{"compound": "YGG (Y3Ga5O12)", "method": "optB86b-vdW", "longitudinal speed of sound [km/s]": 6.95, "transverse speed of sound [km/s]": 3.82, "Debye temperature [K]": 557, "experiment": "Debye temperature 585 K (garnet, from elastic constants)"}
{"compound": "tetragonal ZrSiS", "space_group": "P4/nmm", "method": "HSE06+D3", "remark": "the same as without the splitting, since it is a metal in HSE06+D3", "highest phonon at Γ with LO-TO splitting [cm⁻¹]": 372}
{"compound": "CsCl-type CsI", "space_group": "Pm-3m", "method": "r²SCANh", "volume [Å³ per atom]": 49, "experiment": "volume 47.62 Å³/atom (diffraction)"}
{"compound": "spinel ZnCr2O4", "method": "PBE0", "remark": "the highest polar mode's", "TO phonon at Γ [cm⁻¹]": 611}
{"compound": "crednerite (CuMnO2)", "method": "revPBE", "volume [Å³ per atom]": 12, "experiment": "volume 11.38 Å³/atom (diffraction)"}
{"compound": "Heusler Co2TiSi", "method": "r²SCAN+rVV10", "cohesive energy [eV per atom]": 5.63}
{"compound": "hexagonal perovskite Ba5Nb4O15", "method": "RPBE", "volume [Å³ per atom]": 15, "experiment": "volume 14.28 Å³/atom (298 K, diffraction)"}
{"compound": "CaC2-type CeC2", "method": "OFR2", "volume [Å³ per atom]": 15, "experiment": "volume 16.21 Å³/atom (diffraction)"}